| Crystal | Symmetry | System | lab value | Theory | Remark | Result |
|---|---|---|---|---|---|---|
| fergusonite LaNbO4 | C2/c | - | band gap 4.35 eV (monoclinic fergusonite, powder, UV-vis diffuse reflectance) | DD-RSH-CAM | - | calculated largest energy gap near the Fermi level 6.631 eV; calculated energy gap between occupied and unoccupied states 6.631 eV |
| YSc4In3N8 | Cm | - | - | SOGGA | - | calculated largest energy gap near the Fermi level 1.285 eV; calculated energy gap between occupied and unoccupied states 1.285 eV |
| NiAs-type magnesium telluride | - | Sn on the Te site, substituted fraction x = 1/36 | undoped MgTe (phase not stated): band gap 3.5 eV (approximate) | r2SCAN meta-GGA | - | calculated largest energy gap near the Fermi level 0.272 eV; calculated energy gap between occupied and unoccupied states 0.272 eV |
| Zn2TiO4 | P4322 | Ag substituting for Zn (6-fold site), 1 in 8 | undoped Zn2TiO4 (cubic inverse spinel, Fd-3m): optical gap 3.44 eV (direct Tauc plot, phase assigned within multiphase powder, diffuse reflectance Tauc plot) | r²SCAN+D3(BJ) | doubtful | calculated largest energy gap near the Fermi level 0.930 eV |
| monoclinic magnesium cadmium zinc oxide Mg3CdZn3O7 | Cm, monoclinic | neutral antisite Cd on the Mg sublattice (site 1 of 3), 28-atom supercell | - | HISS | - | calculated largest energy gap near the Fermi level 3.514 eV; calculated energy gap between occupied and unoccupied states 3.514 eV |
| monoclinic FeSeS | P21/c, monoclinic | neutral antisite Se on the S sublattice, 24-atom supercell | - | DD-RSH-CAM | - | calculated largest energy gap near the Fermi level 2.280 eV; calculated energy gap between occupied and unoccupied states 2.280 eV |
| Cd5ZnSe3Te3 | P3m1 | neutral Se-on-Te antisite (site 1 of 3), 36-atom cell | - | HSE06 hybrid DFT | - | calculated largest energy gap near the Fermi level 1.077 eV; calculated energy gap between occupied and unoccupied states 1.077 eV |
| monoclinic calcium bismuth oxide Ca4Bi6O13 | Pm, monoclinic | Na on the Ca site, substituted fraction x = 1/8 | undoped Ca4Bi6O13 (Amm2): band gap 2.82 eV (powder, diffuse reflectance) | GGA-PBEsol | doubtful: the moment doesn't fit the electron count, so bands are partly filled on this k-mesh | calculated largest energy gap near the Fermi level 1.797 eV; calculated energy gap between occupied and unoccupied states 0.000 eV |
| monoclinic silver manganese fluoride Ag2MnF5 | C2/c, monoclinic | Hg on the Ag site, substituted fraction x = 1/8 | - | DD-RSH-CAM | - | calculated largest energy gap near the Fermi level 2.715 eV; calculated energy gap between occupied and unoccupied states 2.715 eV; net magnetic moment of the simulation cell (spin only) 1 μ_B; highest spin moment of any atom 3.568 μ_B |
| In4Ga2Te3Se3 | Cm | As substituting for Te (next to 2 Ga and 1 In), 1 in 9 | - | HSE06+D3(BJ) | - | calculated largest energy gap near the Fermi level 0.678 eV; calculated energy gap between occupied and unoccupied states 0.000 eV |
| 2H-ScCuO2 | - | Au on the Sc site, substituted fraction x = 1/8 | undoped ScCuO2 (phase not stated): optical gap 3.3 eV | HSE06 hybrid DFT | - | calculated largest energy gap near the Fermi level 1.548 eV; calculated energy gap between occupied and unoccupied states 1.311 eV; net magnetic moment of the simulation cell (spin only) 2 μ_B; highest spin moment of any atom 0.884 μ_B |
| rhombohedral RbCrC2O6 | R-3, rhombohedral | - | - | HSE06 hybrid DFT | - | calculated largest energy gap near the Fermi level 4.697 eV; calculated energy gap between occupied and unoccupied states 4.697 eV; highest spin moment of any atom 2.627 μ_B |
| monoclinic lead tin sulfide Pb4SnS5 | C2/m, monoclinic | - | Pb0.8Sn0.2S (alloy, Pnma): band gap 1.22 eV (295 K, diffuse reflectance) | r²SCAN0 | - | calculated largest energy gap near the Fermi level 1.351 eV; calculated energy gap between occupied and unoccupied states 1.351 eV |
| trigonal sodium strontium rhodium fluoride NaSrRhF6 | P312, trigonal | - | - | HSE06 hybrid DFT | - | calculated largest energy gap near the Fermi level 4.685 eV; calculated energy gap between occupied and unoccupied states 4.685 eV |
| triclinic BaAg2GeSSe3 | P1, triclinic | neutral Se vacancy (site 1 of 3), 32-atom supercell | - | HSE12+SOC | - | calculated largest energy gap near the Fermi level 1.803 eV; calculated energy gap between occupied and unoccupied states 1.803 eV |
| cubic francium sodium thallium fluoride Fr2NaTlF6 | Fm-3m, cubic | - | - | HISS | - | calculated largest energy gap near the Fermi level 6.473 eV; calculated energy gap between occupied and unoccupied states 6.473 eV |